FePt (Pm-3m) by EAM (force field) (remark: not the ground state) -> volume 12.3 Å³/atom; vs measured: FePt (P4/mmm): volume = 13.70 Å³/atom (diffraction)
monoclinic AlAs3Ga3P (Cm), (010) biaxial strain, ε = +1.6% by SevenNet-l3i5+D3(BJ) (machine-learned potential) -> volume 22.5 Å³/atom
Li2NbAsO6 (R-3) by SevenNet-l3i5 (machine-learned potential) -> volume 10.0 Å³/atom
tetragonal K2NiO2 (I4/mmm) by PBEsol -> volume 19.4 Å³/atom; vs measured: volume = 20.06 Å³/atom (diffraction)
tetragonal Ba2NbO6Sc (P4/mmm), uniaxial strain ∥ [110]: +2% by r²SCAN -> volume 14.2 Å³/atom
CsAu3O2 (P-3m1), -1.5% biaxial strain in the (10-10) plane by PBE -> volume 28.5 Å³/atom
hexagonal iron monoantimonide (P6_3/mmc) by LDA (remark: not the ground state) -> volume 16.1 Å³/atom
rhombohedral GaLuO3 (R-3) by PBE -> volume 11.8 Å³/atom
orthorhombic Al12CuRu (Amm2), at 2.5 GPa by PET-OMat-S (machine-learned potential) -> volume 15.6 Å³/atom
Ni2In-type GeMnNi, uniaxial strain ∥ [1-100]: -3% by MACE-MPA-0 (machine-learned potential) -> volume 12.8 Å³/atom
trigonal GST, uniaxial strain ∥ [1-100]: +0.5% by rev-vdW-DF2 -> volume 30.2 Å³/atom
monoclinic HfNa2O6W (C2) by PBE -> volume 14.1 Å³/atom